Calculated properties

Within PBEsol, Pb₄Pt (#68) is found to have a volume of 26.8 Å³/atom. In the lab, Pb4Pt (P4/nbm) shows a volume of 26.55 Å³/atom (diffraction).

Within GW (G0W0 from LDA), HfO₄Zr (#115) is found to have a computed band gap of 6.12 eV.

Within r²SCAN, Cu₂Sb₂Sr (#129) (+1% biaxial strain in the (001) plane, other dimensions held) is found to have a computed band gap of 0.00 eV. Experiment gives unstrained Cu2Sb2Sr (P4/nmm) a band gap of 0 eV (a metal, no gap).

monoclinic Ga₂O₃ (+1% biaxial strain in the (100) plane) was studied in PET-OMat-S (machine-learned potential), where its volume equals 11.1 Å³/atom. Experimentally, unstrained Ga2O3 (C2/m) has a volume of 10.44 Å³/atom (273 K, diffraction).

LiNbO3-type MnO₃Sn was studied in MACE-MPA-0 (machine-learned potential) (remark: not the ground state), where its volume equals 12.4 Å³/atom. When MnO3Sn (R-3) is measured, the volume is 12.02 Å³/atom (diffraction).

Within HSE06, brookite O₂Ti (#61) (-1.5% biaxial strain in the (100) plane) is found to have a computed smallest direct gap of 3.763 eV. Experiment gives unstrained O2Ti (brookite, Pbca) a band gap of 3.26 eV.

RuNbN2 (P4/mmm) (at 3 GPa) was studied in PET-MAD-S 1.6 (machine-learned potential) (remark: without LO-TO splitting), where its highest zone-center phonon frequency equals 430 cm-1.

B2 MnZn was studied in PBE, where its volume equals 13.9 Å³/atom. When it is measured, the volume is 14.47 Å³/atom (diffraction).

Ge₃O₈Si (#5) (+2% biaxial strain in the (001) plane) was studied in LDA, where its mean electron effective mass equals 0.48 m_e.

Y2In3AlN6 (Amm2) was studied in PBEsol, where its mean electron effective mass equals 0.12 m_e.

CdMgO₃Zn (#44) (-3% uniaxial strain along [100]) was studied in MACE-MPA-0 (machine-learned potential), where its energy relative to the unstrained cell equals 3.962 meV/atom and its uniaxial stress, positive in tension equals -3.126 GPa.

Within PBE, BN (#216) (+2% biaxial strain in the (001) plane, other dimensions held) is found to have a mean distance to the nearest neighbour of 1.591 Å, a shortest distance from B to its first shell of neighbours of 1.591 Å and a longest distance from B to its first shell of neighbours of 1.591 Å.

SSeTeZn₃ (#156) (+1.5% biaxial strain in the (11-20) plane) was studied in SevenNet-l3i5 (machine-learned potential), where its energy relative to the unstrained cell equals 2.866 meV/atom and its mean in-plane stress, positive in tension equals 1.261 GPa.

Sn3GeTe3Se (R3m) (-3% biaxial strain in the (0001) plane, other dimensions held) was studied in PET-OMat-S (machine-learned potential), where its energy relative to the unstrained cell equals 12.39 meV/atom and its mean in-plane stress, positive in tension equals -2.235 GPa.

Within PBE0@PBE, chalcopyrite MgN₂Si is found to have a computed band gap of 5.41 eV. Experiment gives MgN2Si (wurtzite-type superstructure, orthorhombic, Pna21) a band gap of 5.6 eV (powder, X-ray absorption and emission spectroscopy).

Ca₃F₈Mg (#65) (-2% biaxial strain in the (010) plane) was studied in PBEsol, where its computed band gap equals 6.65 eV.

Ge₂O₆SnZr (#123) was studied in PBE, where its mean electron effective mass equals 0.31 m_e.

CuP₂ (#14) (+1.6% uniaxial strain along [010]) was studied in LDA, where its mean electron effective mass equals 0.71 m_e.

Within r²SCAN, HfN₆Nb₅ (#12) is found to have a density of states within about 0.4 eV of the Fermi level of 0.344 states/eV per atom.

Cs2Zn3N2Te (P6/mmm) was studied in HSE06@PBE, where its computed smallest direct gap equals 0.979 eV.

P₂S₃Ti₃ (#189) was studied in PBEsol, where its volume equals 16.2 Å³/atom.

HfS₇SeSn₃ (#156) (at 3 GPa) was studied in SevenNet-0+D3(BJ) (machine-learned potential), where its volume equals 20.8 Å³/atom.

Ga₃InSe₃Te (#156) (+3% uniaxial strain along [11-20], other dimensions held) was studied in PBE+D3(BJ), where its energy relative to the unstrained cell equals 5.196 meV/atom and its uniaxial stress, positive in tension equals 2.042 GPa.

V2W3 (C2/m) was studied in PBE, where its density of states within about 0.2 eV of the Fermi level equals 0.642 states/eV per atom.

Within PBE, Co₄Ge₄Tb₃ (#42) is found to have a lattice constant a of 10.25 Å, a lattice constant b of 10.27 Å and a lattice constant c of 7.273 Å.

Within PW91, Ba2CuB2O6 (R-3m) (at 12 GPa) is found to have a density of states within about 0.4 eV of the Fermi level of 0.210 states/eV per atom, a spin polarisation near the Fermi level of -79.00 % and a largest spin moment on one atom of 0.645 μB.

cubic BaO₃Ti (#221) was studied in PBE, where its volume equals 13.2 Å³/atom. As measured, it has a volume of 12.89 Å³/atom (diffraction).

N₂NbSY (#187) was studied in LDA (remark: doubtful: the gap is so narrow that the bands may be crossed or inverted), where its computed smallest direct gap equals 0.414 eV.

Within PBEsol, Al₄S₂SeTe (#6) is found to have a volume of 25.8 Å³/atom.

Within PBE0@PBE, Al₃GaO₆ (#148) is found to have a computed smallest direct gap of 7.089 eV. When Al3GaO6 (alloy, R-3c) is measured, the band gap is 7.88 eV (film, XPS energy-loss onset).

A sheet of TiSnTaS6 was studied in PBEsol (remark: doubtful), where its work function equals 5.62 eV.

tetragonal HfO₂ was studied in PBEsol, where its mean electronic relative permittivity equals 4.988, its long-wavelength refractive index (mean over directions) equals 2.233 and its birefringence (extraordinary less ordinary index) equals -0.115. In the lab, HfO2 (phase not stated) shows an electronic permittivity of 4 (from refractive index squared) and a refractive index of 1.95 (infrared).